Y3ZnIn2 (space group P4/mmm) / GGA-PBEsol / magnetic moment: 0.00 Bohr magnetons per atom
SrPo (space group Fm-3m) / r²SCAN / rigidity modulus: 20 GPa / Young's modulus E: 49 GPa
rhombohedral NaBa₃SbO₆ (space group R3̄c) / HSE / calculated E_gap: 4.69 eV
cubic silicon dicarbodiimide (Si(CN₂)₂) (space group Pn3̄m) / the RPA on formation and cohesion (on r²SCAN's orbitals) / RPA formation energy: -0.03 eV/atom / E_coh (RPA): 5.43 eV/atom
trigonal barium bismuth oxide (BaBi₂O₆) (space group P3̄1m) / r²SCAN / magnetic moment: 0.00 Bohr magnetons per atom
orthorhombic perovskite sodium uranate(V), (101) slab / r²SCAN / surface energy σ: 0.98 J m-2
tetragonal intermetallic FePt₂Be(103) slab (space group P4/mmm) / r²SCAN / surface energy σ: 2.07 J m-2
rhombohedral hafnium titanium nitride (HfTi₃N₄) (space group R3̄m) / r²SCAN / K0: 283 GPa
Cu3AsS4 (space group I-42m) / HSE / calculated direct gap Eg^dir: 0.85 eV [measured: band gap = 1.2 eV]
orthorhombic scandium zinc nitride (Sc₂ZnN) (space group Cmcm) / r²SCAN / rigidity modulus: 57 GPa / Young's modulus E: 147 GPa
trigonal thallium pyrovanadate (Tl₄V₂O₇) (space group P3̄m1), (202̄1) slab / r²SCAN / surface energy σ: 0.28 J m-2
c-boron monophosphide / r²SCAN+rVV10 / atomic volume: 11.6 A^3/atom [measured: volume = 11.68 Å³/atom (diffraction)]